Computed values

We ran DFT (r2SCAN) on BaSr2CaSeS3 [Pm] and found that its static k value is 13.2.

When Be2Se3TeZn2 [#6] is calculated with HSE12, the volume per atom is 21.2 Å3/atom.

When InOY3 [#221] is calculated with DFT (LDA), the mean density of states in a window of roughly ±0.4 eV centred on EF is 0.557 states/eV per atom.

We ran DFT-PBEsol on NiSiY2 [#38] (remark: without LO-TO splitting) and found that its highest-frequency Γ mode without LO–TO splitting is 305 cm⁻¹.

When CoNi2Pd [#123] is calculated with PET-OMat-S (machine-learned potential), the single-crystal elastic constant C44 is 115.6 GPa, the Hill-averaged Poisson ratio is 0.287, the polycrystalline longitudinal sound velocity is 5.386 km s⁻¹, the isotropic aggregate VS is 2.945 km s⁻¹ and the θD from the mean sound velocity is 426.5 K.

When GePt3Si2Ti3 [#44] is calculated with TASK (remark: doubtful), the electron band mass is 0.55 m₀.

We ran hybrid DFT (HSE06) on Lu2O2Te [#164] ((10-10)-plane biaxial strain: +0.5%) and found that its calculated E_gap is 0.96 eV.

When F7KLa2 [#65] is calculated with DFT (r2SCAN), the calculated smallest direct gap is 6.697 eV.

When Ge2Si [I-4m2] (+1.5% shear strain between [001] and [110]) is calculated with PET-OMAD-S (machine-learned potential), the ΔE vs. the undeformed cell is 0.867 meV atom⁻¹ and the shear stress is 0.831 GPa.

When Sc2Zn2Zr [#139] (constrained to the Mg2Sc2Zr lattice) is calculated with TM, the mean density of states in a window of roughly ±0.2 eV centred on EF is 0.979 states/eV per atom.

We ran EAM (force field) on Pt2Au3 [R-3m] (-1% biaxial strain in the (0001) plane) and found that its lowest ω_opt(Γ) (< 0 if imaginary) is 27.42 cm⁻¹.

When Cu2GeMgTe4 [#121] (constrained to the MgCu2SiTe4 lattice) is calculated with hybrid DFT (HSE06), the calculated E_gap is 0.87 eV.

When CdInNSc2 [#123] is calculated with MACE-MPA-0 (machine-learned potential), the isotropic shear modulus μ (Hill approximation) is 51.69 GPa, the VRH-averaged elastic modulus E is 129.2 GPa, the single-crystal elastic constant C11 is 172.6 GPa, the single-crystal elastic constant C12 is 73.31 GPa, the single-crystal elastic constant C13 is 52.24 GPa and the single-crystal elastic constant C33 is 106.4 GPa.

When Cu2O6SiSn [#25] (constrained to the Cu2SnGeO6 lattice) is calculated with HSE06+D3(BJ), the net magnetic moment μ is 0.20 μ_B/atom.

When Co3Fe2 [#139] is calculated with EAM (force field), the volume per atom is 11.3 Å3/atom.

We ran hybrid DFT (HSE06) on Ba2In3Mg [#8] ((001)-plane biaxial strain: +1.5%) and found that its calculated E_gap is 0.00 eV.

We ran hybrid DFT (HSE06) on Cs3S2Se2Ta [#42] and found that its calculated smallest direct gap is 3.411 eV.

When AgAu3Cs4 [#25] is calculated with DFT (r2SCAN), the lattice parameter a is 5.009 Å, the b-axis lattice constant is 5.120 Å, the unit-cell edge length c is 12.80 Å, the D_calc is 6.222 g/cm^3, the mean distance to the closest neighbouring atom is 3.249 Å and the average nearest-neighbor distance around Au (CN = 2) is 2.906 Å.

We ran r2SCAN+D3(BJ) on GaNa2S4Y [#82] (remark: doubtful: it relaxed to a cell whose proportions differ from the given one's by over 8%) and found that its volume per atom is 24.8 Å3/atom.

We ran DFT-PBEsol on Ca2MnO6Se [#87] (remark: not the ground state) and found that its ΔEf is -1.98 eV atom⁻¹.

When Cs2InGaSe4 [C2] is calculated with DFT (LDA), the electron band mass is 0.24 m₀.

When AlGaIn2P4 [#160] is calculated with PBE0+SOC, the calculated E_gap is 2.42 eV. In the lab, Al0.25Ga0.25In0.5P (alloy, F-43m) shows a band gap of 2.25 eV (disordered alloy, at direct-indirect crossover composition).

When AuCaSnZn2 [#107] is calculated with PET-MAD-S 1.6 (machine-learned potential), the lowest ω_opt(Γ) (< 0 if imaginary) is 60.55 cm⁻¹.

We ran N12-SX on AsGe4Sb3Sr2 [#8] and found that its calculated E_gap is 0.25 eV.

We ran SevenNet-l3i5 (machine-learned potential) on Ga3AlPAs3 [P3m1] and found that its volume per atom is 22.9 Å3/atom.

When Al4Pt [#166] (constrained to the NiAl4 lattice) is calculated with DFT-PBEsol (remark: without LO-TO splitting), the highest-frequency Γ mode without LO–TO splitting is 399 cm⁻¹.

When Mg2Si [#225] (+2.4% uniaxial strain parallel to [001]) is calculated with DFT-PBEsol (remark: without LO-TO splitting), the highest-frequency Γ mode without LO–TO splitting is 274 cm⁻¹. In experiments on unstrained Mg2Si (Fm-3m), the highest zone-centre phonon is 266.9 cm⁻¹ (300 K, infrared-active TO mode).

We ran AM05 on B2CaHfO6 [#167] and found that its electron band mass is 1.65 m₀.

We ran hybrid DFT (HSE06) on AlNbO4 [#65] (remark: without LO-TO splitting) and found that its highest-frequency Γ mode without LO–TO splitting is 852 cm⁻¹.

When AlInN4Sc2 [#6] is calculated with WC, the ΔEf is -1.42 eV atom⁻¹.

We ran DFT (LDA) on AlBN2 [#115] and found that its ΔEf is -1.38 eV atom⁻¹.

When Al4Mg4Mn3Ru [#71] is calculated with DFT-PBEsol, the volume per atom is 18.1 Å3/atom.